Task: estimate the r²SCAN+rVV10 result for TlIr$_{3}$S$_{5}$ (C2/m, no. 12).
Answer: mass per unit volume 9.12 g cm⁻³, ΔE vs. competing phases 93 meV per atom and cohesive energy E$_{c}$ 4.91 eV atom⁻¹

Q: What does r2SCAN meta-GGA give for CeBeSi2 (Cmcm)?
A: The total magnetic moment per atom is 0.00 Bohr magnetons per atom.

Task: estimate the r2SCAN meta-GGA result for NiO(OH) (Pmn2$_{1}$, no. 31).
Answer: atomic volume 7.2 Å³ per atom

Q: What does a study of an altermagnet's splitting in HSE06 (with r²SCAN+U+rVV10's k-mesh correction) give for MgMn$_{2}$Cl$_{6}$ (Pnnm, no. 58)?
A: The average altermagnetic spin splitting (HSE06) is 0.079 eV.

Task: estimate the r²SCAN+U fit to orders result for Ca$_{4}$VO$_{5}$ (R$\bar{3}$m, no. 166) (transition: Néel).
Answer: θ$_{CW}$ (fit to energies of magnetic configurations) -1174 K, magnon bandwidth from energy mapping 102 meV and magnon velocity from energy mapping 23.3 km/s

Task: estimate the DFT (PBE) result for Nb$_{3}$Ni$_{2}$Si$_{3}$ (Cmcm, no. 63) (no spin).
Answer: mass per unit volume 7.06 g cm⁻³, cohesive energy E$_{c}$ 6.24 eV atom⁻¹ and DOS at E$_{F}$ 0.51 per eV per atom

Q: What does r2SCAN meta-GGA give for Ca$_{3}$Al$_{6}$(BO$_{3}$)$_{8}$ (R3, no. 146)?
A: The mass per unit volume is 2.24 g cm⁻³, the ΔE vs. competing phases is 110 meV per atom and the cohesive energy E$_{c}$ is 6.48 eV atom⁻¹.

Task: estimate the DFT (PBEsol) result for Ca$_{5}$CdSn$_{3}$ (R$\bar{3}$m, no. 166).
Answer: mass per unit volume 4.17 g cm⁻³ and DOS at E$_{F}$ 0.41 per eV per atom

Q: What does DD-RSH-CAM with spin-orbit coupling give for cubic Sb$_{2}$O$_{3}$?
A: The computed lowest direct band-to-band transition energy minus band gap in DD-RSH-CAM is 0.12 eV.

Task: estimate the r²SCAN+rVV10 result for Gd$_{2}$In (P6$_{3}$/mmc, no. 194).
Answer: bulk modulus 56 GPa

Q: What does r2SCAN meta-GGA give for alpha-MoO3 (Pnma)?
A: The ΔH$_{f}$ is -2.04 eV atom⁻¹.
Experimentally, it has a formation enthalpy of -180.3 kcal/mol (orthorhombic MoO3 type, 298 K).

Q: What does DFT (PBE) give for Ba$_{2}$Be$_{2}$Al$_{2}$O$_{7}$ (R$\bar{3}$m, no. 166)?
A: The total magnetic moment per atom is 0.00 Bohr magnetons per atom.

Q: What does r2SCAN meta-GGA give for TiFeCoGe (P4/nmm, no. 129)?
A: The maximum magnetic moment on an individual atom is 1.43 μ_B, the magnetic polarization J is 0.01 T, the Fermi-level spin polarization magnitude is 2 % and the energy of the lowest non-ferromagnetic order relative to the ferromagnetic state is -13 meV per magnetic atom.

Task: estimate the optB86b-vdW result for TlOH·H2O (Cmc21).
Answer: mass per unit volume 5.74 g cm⁻³ and ΔE vs. competing phases -9 meV per atom

Task: estimate the DFT (PBE) result for KB2H7 (Pmn21).
Answer: ΔH$_{f}$ -0.25 eV atom⁻¹

Task: estimate the r²SCAN+U, with Eu²⁺ and U = 5 eV result for Eu(PF6)Cl (P4/nmm).
Answer: r2SCAN+U energy of the lowest unoccupied 4f state 12.9 eV and uppermost filled 4f level position calculated with r2SCAN + Hubbard U 2.1 eV

Task: estimate the DFT (PBEsol) result for ZrVF$_{6}$ (Fm$\bar{3}$m, no. 225).
Answer: atomic volume 16.5 Å³ per atom
As measured, ZrVF6 (Fm-3m) has a volume of 16.74 Å³/atom (diffraction).

Q: What does r2SCAN meta-GGA give for Ca$_{2}$Ni$_{2}$CuSi$_{4}$ (Cmcm, no. 63)?
A: The computed VBM–CBM gap is 0.00 eV.

Task: estimate the r2SCAN meta-GGA result for CaEuNH (R$\bar{3}$m, no. 166) (remark: the magnetic order is undecided).
Answer: total magnetic moment per atom 1.75 Bohr magnetons per atom

Q: What does r2SCAN meta-GGA give for Sm$_{7}$Ag$_{33}$In$_{8}$ (R3m, no. 160)?
A: The ΔH$_{f}$ is -0.22 eV atom⁻¹.

Task: estimate the r2SCAN meta-GGA result for W2NiB2 (P4/mbm).
Answer: mass per unit volume 14.43 g cm⁻³, ΔE vs. competing phases 91 meV per atom, cohesive energy E$_{c}$ 6.96 eV atom⁻¹ and DOS at E$_{F}$ 0.35 per eV per atom

Task: estimate the r2SCAN meta-GGA result for TiGa (Cmcm, no. 63).
Answer: atomic volume 16.3 Å³ per atom

Q: What does DFT (PBE) give for TiNb$_{4}$ (I4/mmm, no. 139)?
A: The mass per unit volume is 7.79 g cm⁻³, the ΔE vs. competing phases is 32 meV per atom, the cohesive energy E$_{c}$ is 6.62 eV atom⁻¹ and the DOS at E$_{F}$ is 1.84 per eV per atom.

Q: What does r2SCAN meta-GGA give for ZrIrBe$_{4}$ (F$\bar{4}$3m, no. 216)?
A: The atomic volume is 11.1 Å³ per atom.